First-principles data

Formula & Symmetry & Case & Functional & Result & observed \\
\hline
ZrSSe & P3m1 & - & PBE0 & computed direct gap E$_g$,dir 2.645 eV & - \\
GeSb$_2$Se$_2$Te$_2$ & - & two-dimensional (2D) nanosheet & rVV10 & computed direct gap E$_g$,dir 0.483 eV & - \\
WMoSeTe$_3$ & P3m1, No. 156 & - & rev-vdW-DF2 & computed direct gap E$_g$,dir 0.703 eV & - \\
MgCdZnO$_3$ & Cm, No. 8 & -1.5% biaxial strain in the (001) plane & GGA-PBE & computed direct gap E$_g$,dir 0.763 eV & - \\
HfZr$_2$TiO$_8$ & P-4m2, No. 115 & - & PBEsol+U & computed direct gap E$_g$,dir 2.740 eV & - \\
cubic LiI & - & - & GW (G₀W₀@PBE) & computed direct gap E$_g$,dir 5.958 eV & band gap = 6.1 eV (rock salt, mostly low-temperature values) \\
tetragonal BaTiO3 & P4mm & +1% uniaxial strain along [100] & GW (G₀W₀@PBE) & computed direct gap E$_g$,dir 3.756 eV & unstrained BaTiO3 (tetragonal, P4mm): smallest direct gap = 3.13 eV (single crystal, 298 K, from k^2 extrapolation, optical absorption edge) \\
La$_2$ScAlO$_6$ & I4/m, No. 87 & - & GGA-PBE & computed direct gap E$_g$,dir 3.551 eV & - \\
AlTaO$_4$ & I-4m2, No. 119 & -3% biaxial strain in the (001) plane, other dimensions held & PBE0@PBE & computed direct gap E$_g$,dir 4.960 eV & - \\
zinc-blende AlP & - & - & SCAN & computed direct gap E$_g$,dir 3.936 eV & smallest direct gap = 3.62 eV (zincblende, 300 K, excitonic gap, photoluminescence) \\
ScIn$_2$AlO$_6$ & Cm, No. 8 & +1% uniaxial strain along [100], other dimensions held & GGA-PBE & computed direct gap E$_g$,dir 2.054 eV & - \\
GeSi5N8 & Pm & +2.25% shear strain between [001] and [010] & GFN1-xTB (tight binding) & computed direct gap E$_g$,dir 4.114 eV & - \\
BaFe$_2$TiO$_6$ & R3, No. 146 & +2% uniaxial strain along [0001], other dimensions held & HSEsol & computed direct gap E$_g$,dir 2.958 eV; maximum local spin moment 4.116 Bohr magnetons & - \\
Zn$_2$GeSiN$_4$ & P2$_1$, No. 4 & - & HSE06@PBE & computed direct gap E$_g$,dir 4.361 eV & - \\
C & Fd-3m & -3% uniaxial strain along [001] & GLLB-SC & computed direct gap E$_g$,dir 6.188 eV & unstrained C (diamond, Fd-3m): smallest direct gap = 7.12 eV (onset of direct absorption, natural diamond, optical absorption) \\
half-Heusler ScNiBi & - & - & GW (G₀W₀@PBEsol) & computed direct gap E$_g$,dir 1.084 eV & - \\
InGa$_3$Al$_2$N$_6$ & P3m1, No. 156 & +1% biaxial strain in the (11-20) plane & GGA-PBEsol & computed direct gap E$_g$,dir 0.894 eV & - \\
orthorhombic Ca$_2$Si & - & -3% uniaxial strain along [010], other dimensions held & GGA-PBEsol & computed direct gap E$_g$,dir 0.260 eV & unstrained Ca2Si (Pnma): band gap = 0.9 eV (298 K) \\
WMo$_3$Se$_2$Te$_6$ & P3m1, No. 156 & +1.5% uniaxial strain along [0001], other dimensions held & HSE06@PBE & computed direct gap E$_g$,dir 1.363 eV & - \\
Sr$_2$HfSnO$_6$ & I4/m, No. 87 & +1% uniaxial strain along [110] & HSE06@PBE & computed direct gap E$_g$,dir 6.293 eV & - \\
monoclinic HfO$_2$ & - & - & r²SCANh & computed direct gap E$_g$,dir 5.533 eV & smallest direct gap = 5.61 eV (monoclinic, powder, 300 K, diffuse reflectance) \\
Al$_4$P$_3$Sb & R3m, No. 160 & +2% uniaxial strain along [0001], other dimensions held & r2SCAN meta-GGA & computed direct gap E$_g$,dir 0.982 eV & - \\
LaGaO3 & Pm-3m & - & optB88-vdW & computed direct gap E$_g$,dir 3.508 eV & LaGaO3 (Pnma): band gap = 4.4 eV \\
Al$_2$PSb & R3m, No. 160 & - & GW (G₀W₀@PBE) & computed direct gap E$_g$,dir 1.100 eV & - \\